Cu₄K₄S₃Se (Imm2, no. 44) (under biaxial strain of -1.2% in the (010) plane) was studied in N12, where its volume equals 21.5 Å³ per atom.

TaCu2 (I4/mmm) was studied in EAM (force field), where its volume equals 13.4 Å³ per atom.

Within GGA-PBEsol, Fe₅Mo (C2/m, no. 12) is found to have a volume of 11.6 Å³ per atom.

Measurements on InNb3 (Pm-3n) find a volume of 18.64 Å³/atom (diffraction). InNb₃ (P6₃/mmc, no. 194) was studied in HSE03, where its volume equals 18.8 Å³ per atom.

Within r²SCAN, N₄Si₂SrZn (I4̄, no. 82) is found to have a volume of 11.8 Å³ per atom.

Cd4MgS4Se (R3m) was studied in GGA-PBEsol, where its volume equals 24.9 Å³ per atom.

Within HSE, Ag4Zn2Ge (Cmmm) is found to have a volume of 17.7 Å³ per atom.

Within PET-OMAD-S (machine-learned potential), BeCu2GeS4 (I-42m) is found to have a volume of 16.8 Å³ per atom.

Within HSE12, GeSc₃Se₂ (Immm, no. 71) (uniaxial strain ∥ [100]: +3%) is found to have a volume of 20.8 Å³ per atom.

Measurements on Br2Sr (P4/n) find a volume of 32.08 Å³/atom (diffraction). Within DFT-LDA, fluorite-type Br₂Sr is found to have a volume of 31.1 Å³ per atom.

In experiments on S2Si (I-42d), the volume is 21.34 Å³/atom (diffraction). CdI2-type S₂Si was studied in r2SCAN+D3(BJ), where its volume equals 18.0 Å³ per atom.

Nb₃Se₂Ta (P4mm, no. 99) (under biaxial strain of -3% in the (001) plane) was studied in vdW-DF-cx, where its volume equals 18.0 Å³ per atom.